DFT results

| Compound | Space group | Case | Method | Remark | Calculated E_gap [eV] | observed |
|---|---|---|---|---|---|---|
| CSe2 | Pbcn | - | M06-2X | doubtful: differences from other cells or methods may come from unequal k-meshes, smearings or other settings | 5.09 | - |
| C31H27NO | P1 | +1.2% equibiaxial strain in (100) | HSE06+D3(BJ) | - | 2.67 | - |
| WSe2 (tungsten(IV) selenide) | P-6m2 | - | DD-r2SCANH | - | 1.92 | WSe2 (P-6m2): optical gap 1.74 eV (film, 1 layer, 0 K, photoluminescence of the neutral exciton) |
| GeBr4 (tetrabromogermane) | I-42m | at p = 6 GPa | HSE06+D3 | - | 3.48 | - |
| P4SeO7 | P-1 | at p = 4 GPa | Hartree-Fock | - | 10.98 | - |
| Ca2NiI | P21/m | - | HSE06 hybrid DFT | - | 0.00 | - |
| ε-iron monosilicide | - | -1.5% equibiaxial strain in (110) | HSE06 hybrid DFT | - | 1.48 | unstrained FeSi (cubic B20, P213): band gap 0.07 eV (single crystal, infrared reflectivity) |
| ZrTi2SeS5 | Cm | - | OFR2 | - | 0.34 | - |
| NbO2 (niobium(IV) oxide) | P-6m2 | - | rev-vdW-DF2 | - | 0.00 | NbO2 (I41/a): band gap 0.88 eV |
| Ti2Mo8AlNi | P-1 | at p = 9 GPa | HISS | - | 0.00 | - |
| RbCuInF6 | P-31c | - | HLE17 | - | 0.00 | - |
| FePd4Pt4 | C2/m | - | GGA-PBEsol | - | 0.00 | - |
| Ti2Ir2CoCuAl2 | P-4m2 | moments aligned ↑↑↓ | HSE06 hybrid DFT | - | 0.00 | - |
| Ca2NiN2 | I4/mmm | - | HSE06 hybrid DFT | - | 2.47 | - |
| Zr2Mn3In | R-3m | at 5 GPa | HSE06 hybrid DFT | - | 0.00 | - |
| Rb4K8SbAsBi2 | Imm2 | at p = 2 GPa | PBE0 | - | 1.21 | - |
| HgTl2PbBr4 | C2/m | (100) plane strained biaxially by -1.5%, remaining dimensions unchanged | DD-PBE0 | - | 2.47 | - |
| Ga6Al2As5Sb3 | R3m | cell parameters taken from Ga6Al2P5Sb3 | HSE06 hybrid DFT | - | 0.57 | - |
| V3SiO | Cmcm | - | PBEsol+DMFT | - | 0.00 | - |
| PdInSn | R3m | - | revTPSS | - | 0.00 | - |
| GaAl5N5Sb | P3m1 | +0.75% equibiaxial strain in (0001) | rev-vdW-DF2 | - | 0.00 | - |
| MnCo3Ga2 | P-3m1 | at p = 6 GPa | PBEsol+SOC | - | 0.00 | - |
| LaY2Co2B2N3 | I4/mmm | - | GGA-PBEsol | - | 0.00 | - |
| CdSnCl6 | R-3 | - | HSE06 hybrid DFT | - | 3.28 | - |